Within DFT-r2SCAN, La2LuAl3Se9 (Cmmm) (at 6 GPa) is found to have a lattice constant a of 6.770 angstrom, a b lattice parameter of 20.65 angstrom, a unit-cell parameter c of 4.743 angstrom, a ρ$_{calc}$ of 6.233 g/cm³, an average nearest-neighbour interatomic distance of 2.521 angstrom and an avg. NN distance at the Se site (2 neighbors) of 2.412 angstrom.
Within PBE+U, Eu$_{2}$LiSi$_{3}$ (C2/m, #12) is found to have a lattice constant a of 15.47 angstrom, a b lattice parameter of 4.618 angstrom, a unit-cell parameter c of 7.832 angstrom and an angle β between the conventional lattice vectors a and c of 104.4 degrees.
Within DFT-r2SCAN, Cu$_{2}$La (P6/mmm, #191) is found to have a lattice constant a of 4.305 angstrom, a unit-cell parameter c of 3.855 angstrom, a ρ$_{calc}$ of 7.139 g/cm³ and an average nearest-neighbour interatomic distance of 2.705 angstrom. In the lab, it shows a = 4.346, c = 3.807 Å (AlB2 type, X-ray powder diffraction).
Within DFT-PBEsol, Zn$_{5}$V$_{4}$ (I4/mmm, #139) is found to have a lattice constant a of 8.732 angstrom, a unit-cell parameter c of 3.162 angstrom, a ρ$_{calc}$ of 7.310 g/cm³, an average nearest-neighbour interatomic distance of 2.535 angstrom, a minimum distance from V to its nearest neighbors of 2.509 angstrom and a longest V–X distance (X = first-shell neighbor) of 3.162 angstrom. When Zn5V4 (I4/mmm) is measured, a = 8.91, c = 3.224 Å (diffraction).
Within DFT-PBE, Al$_{6}$Cu$_{2}$NiMn$_{3}$ (P2/m, #10) (at 3 GPa) is found to have a lattice constant a of 7.117 angstrom, a b lattice parameter of 2.783 angstrom, a unit-cell parameter c of 8.362 angstrom, a ρ$_{calc}$ of 5.585 g/cm³, an average nearest-neighbour interatomic distance of 2.538 angstrom and a minimum distance from Cu to its nearest neighbors of 2.563 angstrom.
WZrO$_{2}$ (P-6, #174) was studied in DFT-PBE, where its lattice constant a equals 4.950 angstrom, its unit-cell parameter c equals 6.846 angstrom, its ρ$_{calc}$ equals 10.53 g/cm³ and its average nearest-neighbour interatomic distance equals 2.163 angstrom.
Within DFT-PBE, Al$_{5}$GaPSb$_{4}$As (Pm, #6) ((100)-plane biaxial strain: -0.75%) is found to have a lattice constant a of 7.410 angstrom, a b lattice parameter of 4.227 angstrom, a unit-cell parameter c of 10.34 angstrom, a ρ$_{calc}$ of 4.088 g/cm³, an average nearest-neighbour interatomic distance of 2.536 angstrom and a minimum distance from Al to its nearest neighbors of 2.420 angstrom.
Pb$_{2}$KCsI$_{6}$ (P4/mmm, #123) was studied in DFT-PBEsol, where its lattice constant a equals 6.252 angstrom, its unit-cell parameter c equals 12.50 angstrom, its ρ$_{calc}$ equals 4.580 g/cm³ and its average nearest-neighbour interatomic distance equals 3.379 angstrom.
NbLiS$_{3}$ (R3c, #161) ((0001)-plane biaxial strain: -3%) was studied in DFT-r2SCAN, where its lattice constant a equals 6.110 angstrom, its unit-cell parameter c equals 17.44 angstrom, its ρ$_{calc}$ equals 3.464 g/cm³, its average nearest-neighbour interatomic distance equals 2.332 angstrom, its minimum distance from Nb to its nearest neighbors equals 2.294 angstrom and its longest Nb–X distance (X = first-shell neighbor) equals 2.294 angstrom.
TiZrPb$_{2}$O$_{6}$ (P4mm, #99) (uniaxially strained by -1% along [001]) was studied in DFT-PBE, where its lattice constant a equals 5.686 angstrom, its unit-cell parameter c equals 4.389 angstrom, its ρ$_{calc}$ equals 7.601 g/cm³, its average nearest-neighbour interatomic distance equals 2.050 angstrom, its minimum distance from Pb to its nearest neighbors equals 2.539 angstrom and its longest Pb–X distance (X = first-shell neighbor) equals 2.539 angstrom.
Within DFT-r2SCAN, ZnCa$_{3}$O$_{4}$ (Imm2, #44) is found to have a lattice constant a of 3.837 angstrom, a b lattice parameter of 9.458 angstrom, a unit-cell parameter c of 6.713 angstrom, a ρ$_{calc}$ of 3.403 g/cm³ and an average nearest-neighbour interatomic distance of 2.169 angstrom.
Within PBE+D3(BJ), ZnSiN2 (R3m) (at 3 GPa) is found to have a lattice constant a of 3.043 angstrom, a unit-cell parameter c of 15.48 angstrom, a ρ$_{calc}$ of 4.874 g/cm³, an average nearest-neighbour interatomic distance of 1.773 angstrom, a minimum distance from Si to its nearest neighbors of 1.645 angstrom and a longest Si–X distance (X = first-shell neighbor) of 1.645 angstrom.
Within DFT-PBE, rutile (TiO$_{2}$) is found to have a lattice constant a of 4.645 angstrom, a unit-cell parameter c of 2.965 angstrom, a ρ$_{calc}$ of 4.146 g/cm³ and an average nearest-neighbour interatomic distance of 1.959 angstrom. Measurements on it find a = 4.594, c = 2.959 Å (rutile) and a density of 4.24 g/cm³ (rutile, specific gravity).
Within DFT-PBEsol, FeMnGe (P6$_{3}$/mmc, #194) is found to have a lattice constant a of 4.054 angstrom, a unit-cell parameter c of 4.970 angstrom, a ρ$_{calc}$ of 8.610 g/cm³ and an average nearest-neighbour interatomic distance of 2.389 angstrom. Measurements on FeMnGe (P63/mmc) find a = 4.104, c = 5.223 Å (MnGeNi type, hexagonal).
Within DFT-PBEsol, FeCoB2 (Pmc21) (-3.6% biaxial strain in the (001) plane) is found to have a lattice constant a of 2.897 angstrom, a b lattice parameter of 3.769 angstrom, a unit-cell parameter c of 5.423 angstrom, a ρ$_{calc}$ of 7.651 g/cm³, an average nearest-neighbour interatomic distance of 1.899 angstrom and a minimum distance from Fe to its nearest neighbors of 2.017 angstrom.
IrGe (Pnma, #62) ((001)-plane biaxial strain: +0.5%) was studied in DFT-r2SCAN, where its lattice constant a equals 5.598 angstrom, its b lattice parameter equals 3.613 angstrom, its unit-cell parameter c equals 6.234 angstrom, its ρ$_{calc}$ equals 13.95 g/cm³, its average nearest-neighbour interatomic distance equals 2.484 angstrom and its minimum distance from Ir to its nearest neighbors equals 2.484 angstrom. In the lab, IrGe (orthorhombic MnP-type, Pnma) shows a = 5.605, b = 3.484, c = 6.296 Å (Pnma setting, single crystal X-ray diffraction, on the paper's own axes).
Within DFT-PBEsol, WMg$_{2}$B$_{6}$ (P6/mmm, #191) ((0001)-plane biaxial strain: -1%) is found to have a lattice constant a of 2.982 angstrom, a unit-cell parameter c of 10.51 angstrom, a ρ$_{calc}$ of 6.104 g/cm³, an average nearest-neighbour interatomic distance of 1.955 angstrom, a minimum distance from Mg to its nearest neighbors of 2.431 angstrom and a longest Mg–X distance (X = first-shell neighbor) of 2.529 angstrom.
Within DFT-PBE, AlGa$_{2}$As$_{3}$ (P3m1, #156) is found to have a lattice constant a of 4.072 angstrom, a unit-cell parameter c of 9.967 angstrom, a ρ$_{calc}$ of 4.540 g/cm³, an average nearest-neighbour interatomic distance of 2.490 angstrom, a minimum distance from Ga to its nearest neighbors of 2.494 angstrom and a longest Ga–X distance (X = first-shell neighbor) of 2.502 angstrom.
Within PBE+D3(BJ), YLuCl6 (C2) (-1% uniaxial strain along [100]) is found to have a lattice constant a of 6.701 angstrom, a b lattice parameter of 11.74 angstrom, a unit-cell parameter c of 6.374 angstrom, a ρ$_{calc}$ of 3.366 g/cm³, an average nearest-neighbour interatomic distance of 2.599 angstrom and a minimum distance from Cl to its nearest neighbors of 2.590 angstrom.
Within DFT-PBE, AgAu$_{2}$Co (Pmm2, #25) is found to have a lattice constant a of 2.783 angstrom, a b lattice parameter of 4.614 angstrom, a unit-cell parameter c of 5.122 angstrom, a ρ$_{calc}$ of 14.15 g/cm³, an average nearest-neighbour interatomic distance of 2.783 angstrom and a minimum distance from Ag to its nearest neighbors of 2.783 angstrom.
Within DFT-PBE, Al$_{3}$B$_{4}$N$_{6}$P (Imm2, #44) is found to have a lattice constant a of 2.764 angstrom, a b lattice parameter of 2.872 angstrom, a unit-cell parameter c of 30.33 angstrom, a ρ$_{calc}$ of 3.299 g/cm³, an average nearest-neighbour interatomic distance of 1.712 angstrom and a minimum distance from B to its nearest neighbors of 1.625 angstrom.
Within DFT-PBEsol, Al$_{2}$GaSb$_{3}$ (Imm2, #44) is found to have a lattice constant a of 4.350 angstrom, a b lattice parameter of 13.05 angstrom, a unit-cell parameter c of 6.149 angstrom, a ρ$_{calc}$ of 4.653 g/cm³ and an average nearest-neighbour interatomic distance of 2.656 angstrom.
Heusler InAg$_{2}$Li (uniaxially strained by -1% along [111]) was studied in DFT-r2SCAN, where its lattice constant a equals 6.559 angstrom, its ρ$_{calc}$ equals 7.946 g/cm³, its average nearest-neighbour interatomic distance equals 2.811 angstrom, its minimum distance from Li to its nearest neighbors equals 2.805 angstrom, its longest Li–X distance (X = first-shell neighbor) equals 2.852 angstrom and its average lateral strain equals 0.229 %. Measurements on unstrained InAg2Li (Fm-3m) find a = 6.57 Å (290 K, X-ray powder diffraction).
ordered Sn$_{0.2}$Si$_{0.8}$C (Imm2, #44) ((001)-plane biaxial strain: +1%) was studied in DFT-PBEsol, where its lattice constant a equals 3.198 angstrom, its b lattice parameter equals 16.07 angstrom, its unit-cell parameter c equals 4.453 angstrom, its ρ$_{calc}$ equals 4.226 g/cm³, its average nearest-neighbour interatomic distance equals 1.913 angstrom and its minimum distance from Sn to its nearest neighbors equals 2.114 angstrom.
Within PBE+U, GaNiLiF$_{6}$ (P-31c, #163) is found to have a lattice constant a of 5.009 angstrom and a unit-cell parameter c of 8.938 angstrom.
Fe$_{8}$PrNd$_{3}$P$_{8}$ (P4/mmm, #123) was studied in DFT-PBE, where its lattice constant a equals 3.821 angstrom and its unit-cell parameter c equals 20.86 angstrom.
Within DFT-r2SCAN, InGaAs2 (P3m1) is found to have a lattice constant a of 4.150 angstrom, a unit-cell parameter c of 13.73 angstrom, a ρ$_{calc}$ of 5.421 g/cm³, an average nearest-neighbour interatomic distance of 2.519 angstrom, a minimum distance from In to its nearest neighbors of 2.590 angstrom and a longest In–X distance (X = first-shell neighbor) of 2.648 angstrom.
Y6ScAlN8 (C2/m) was studied in DFT-PBEsol, where its lattice constant a equals 21.84 angstrom, its b lattice parameter equals 3.340 angstrom, its unit-cell parameter c equals 5.816 angstrom, its ρ$_{calc}$ equals 5.643 g/cm³, its average nearest-neighbour interatomic distance equals 2.337 angstrom and its angle β between the conventional lattice vectors a and c equals 95.44 degrees.
Within DFT-PBEsol, beta-Hg$_{3}$K$_{2}$Ge$_{2}$S$_{8}$ (uniaxially strained by +3% along [100]) is found to have a lattice constant a of 9.905 angstrom, a b lattice parameter of 8.195 angstrom, a unit-cell parameter c of 9.630 angstrom, a ρ$_{calc}$ of 4.610 g/cm³, an average nearest-neighbour interatomic distance of 2.388 angstrom and a minimum distance from S to its nearest neighbors of 2.178 angstrom. In experiments on Hg3K2Ge2S8 (C2), a = 9.595, b = 8.361, c = 9.664 Å (single crystal, 293 K, single-crystal X-ray diffraction, on the paper's own axes). In experiments on unstrained Hg3K2Ge2S8 (orthorhombic, Aea2), the density is 4.674 g/cm³ (calculated from X-ray cell).
Within DFT-PBEsol, ordered Ta$_{0.8}$Nb$_{0.2}$N (Amm2, #38) ((001)-plane biaxial strain: -1%) is found to have a lattice constant a of 2.839 angstrom, a b lattice parameter of 2.896 angstrom, a unit-cell parameter c of 25.49 angstrom, a ρ$_{calc}$ of 14.05 g/cm³, an average nearest-neighbour interatomic distance of 2.198 angstrom and a minimum distance from Nb to its nearest neighbors of 2.205 angstrom.
Zn$_{17}$Lu$_{2}$ (R-3m, #166) ((0001)-plane biaxial strain: +1.6%) was studied in DFT-PBEsol, where its lattice constant a equals 8.890 angstrom, its unit-cell parameter c equals 12.72 angstrom, its ρ$_{calc}$ equals 8.362 g/cm³, its average nearest-neighbour interatomic distance equals 2.574 angstrom, its minimum distance from Zn to its nearest neighbors equals 2.515 angstrom and its longest Zn–X distance (X = first-shell neighbor) equals 3.132 angstrom. Experimentally, unstrained Zn17Lu2 (R-3m) has a = 8.922, c = 13.102 Å (diffraction structure determination).
Tl2Ba2CuO6 (I4/mmm) was studied in DFT-PBEsol, where its lattice constant a equals 3.830 angstrom, its unit-cell parameter c equals 23.47 angstrom, its ρ$_{calc}$ equals 8.131 g/cm³, its average nearest-neighbour interatomic distance equals 2.117 angstrom, its minimum distance from Cu to its nearest neighbors equals 1.915 angstrom and its longest Cu–X distance (X = first-shell neighbor) equals 1.915 angstrom. Experiment gives it a = 3.87, c = 23.24 Å (single crystal, single-crystal X-ray diffraction) and a density of 8.06 g/cm³.